Computed values

GeSi$_{2}$N$_{4}$ (Cc) / GGA-PBEsol / cell volume per atom: 10.2 Å^3/atom
baddeleyite-type TaNO / GGA-PBE / cell volume per atom: 10.9 Å^3/atom; vs experimental value: volume 10.66 Å³/atom (diffraction)
indium(III) antimonide (InSb) (Pmmn) / PET-OMat-S (machine-learned potential) / cell volume per atom: 28.4 Å^3/atom; vs experimental value: InSb (F-43m): volume 33.85 Å³/atom (diffraction)
R8 germanium / r²SCAN / cell volume per atom: 20.8 Å^3/atom; vs experimental value: Ge (Fd-3m): volume 22.64 Å³/atom (298 K, diffraction)
NiIn$_{3}$ intermetallic (C2/m) / GGA-PBE / cell volume per atom: 21.9 Å^3/atom
SiGe3 (P3m1) / PET-OMat-S (machine-learned potential) / cell volume per atom: 22.9 Å^3/atom
ScBi$_{2}$SbSe$_{2}$Te$_{4}$ (Pm) / SevenNet-0+D3(BJ) (machine-learned potential) / cell volume per atom: 30.0 Å^3/atom
InBP$_{2}$ (R3m) / MACE-MPA-0 (machine-learned potential) / cell volume per atom: 18.3 Å^3/atom
ZnMnPCl (R3m) / PBE+D3(BJ) (remark: not the ground state) / cell volume per atom: 22.2 Å^3/atom
Tl3As5O9 (P31m) / rev-vdW-DF2 / cell volume per atom: 19.5 Å^3/atom
KO$_{3}$Br (R3m) / GGA-PBE / cell volume per atom: 18.7 Å^3/atom; vs experimental value: volume 16.95 Å³/atom (diffraction)
Pb2MoWO8 (I-4) / PET-OMAD-S (machine-learned potential) / cell volume per atom: 14.8 Å^3/atom